r2SCAN run on Li4UZrN4 [P-3m1] finished: total magnetic moment per atom = 0.20 Bohr magnetons per atom
r2SCAN+U run on NiCoF6 [P21/c] finished: density = 4.27 g/cm^3, E_compound − E_competing phases = 17 meV atom⁻¹
r2SCAN run on Mn3GaB [Pm-3m] finished: E_form = -0.14 eV/atom
mBJ run on Ca2CuO2Cl2 [I4/mmm] finished: computed E_g^dir − E_g (mBJ) = 0.11 eV
r2SCAN run on Rb2Li2SnO4 [P21/c] finished: total magnetic moment per atom = 0.00 Bohr magnetons per atom
r2SCAN+U+rVV10 run on CsMnCl4 [P4/mbm] finished: total magnetic moment per atom = 0.00 Bohr magnetons per atom
r2SCAN run on Rb3TbS3 [C2/m] finished: atomic volume = 36.9 Å3/atom
PBEsol run on LiNiN [P-6m2] finished: total magnetic moment per atom = 0.00 Bohr magnetons per atom
HSE06 run on NaBeNbO4 [I-4] finished: computed smallest direct band-gap energy E_g,dir = 6.39 eV, density = 3.17 g/cm^3, E_compound − E_competing phases = 84 meV atom⁻¹
HSE06 run on SrLuCuTe3 [Cmcm] finished: E_form = -1.38 eV/atom
r2SCAN run on BaSrBiScO6 [F-43m] finished: E_form = -2.65 eV/atom
PBE run on C15 LaRu2 finished: E_form = -0.09 eV/atom
r2SCAN run on Na4Bi2HgO8 [P2] finished: E_form = -1.26 eV/atom
r2SCAN run on ordered Cs0.5Na0.5H [Cmce] finished: B_0 = 12 GPa
HSE06 run on Li2AuCl3 [C2/m] finished: computed smallest direct band-gap energy E_g,dir = 4.37 eV
r2SCAN+rVV10 run on Ni2FeCl7 [P-1] finished: atomic volume = 20.9 Å3/atom
r2SCAN+D4 run on (P3N3Cl6)(Cl2) [P1] finished: E_form = -0.65 eV/atom
r2SCAN run on GdNi2Ge2 [I4/mmm] finished: rigidity modulus = 50.6 GPa, Young's modulus (Y) = 134 GPa
r2SCAN run on Ta2CoBe3 [P63/mmc] finished: maximum atomic magnetic moment μ_max = 1.10 μB, spontaneous magnetization = 0.00 T, abs(P(E_F)) = 0.0 %, min(E_non-FM) − E_FM = -19 meV per magnetic atom
r2SCAN run on YMg2Ag3 [P-3m1] finished: E_form = -0.24 eV/atom
HSE06 run on MnCr4VS8 [P2/m] finished: total magnetic moment per atom = 0.00 Bohr magnetons per atom
r2SCAN run on KOs2O6 [P-31m] finished: maximum atomic magnetic moment μ_max = 0.81 μB, spontaneous magnetization = 0.05 T, abs(P(E_F)) = 21 %, min(E_non-FM) − E_FM = -86 meV per magnetic atom
r2SCAN+U run on tavorite-type Fe(SO4)F [C2/c] finished: atomic volume = 12.3 Å3/atom
r2SCAN run on pyroxene NaGe2VO6 finished: atomic volume = 11.6 Å3/atom [expt.: volume 11.60 Å³/atom (diffraction)]
r2SCAN+U run on NiRuCl6 [R-3] finished: E_form = -0.74 eV/atom
r2SCAN+rVV10 run on Li4CdWN4 [I-42m] finished: atomic volume = 10.9 Å3/atom
r2SCAN+D4 run on H4POCl [Cm] finished: computed E_gap = 4.20 eV
the learned potential PET-OMATPES, at its own relaxed structure and not DFT's run on EuScNb2N4 [P-3m1] finished: equilibrium volume predicted by a machine-learned interatomic potential = 11.87 Å3/atom, formation energy from a machine learning potential at its own optimized geometries = -1.543 eV/atom, MLIP energy above competing phases (MLIP-relaxed structures) = 5 meV atom⁻¹
r2SCAN run on Ti4VAlTe2 [I4/mcm] finished: density = 6.30 g/cm^3, E_compound − E_competing phases = 73 meV atom⁻¹, E_coh = 4.43 eV/atom, total density of states (TDOS) at E_F = 0.99 per eV per atom
r2SCAN run on SrBiO2Cl [I41/amd] finished: density = 6.04 g/cm^3, E_compound − E_competing phases = -50 meV atom⁻¹, E_coh = 4.44 eV/atom
PBE run on Mg2Cu3Si [R-3m] finished: computed E_gap = 0.00 eV
HSE06 run on PtO(OH) [Pmn21] finished: total magnetic moment per atom = 0.00 Bohr magnetons per atom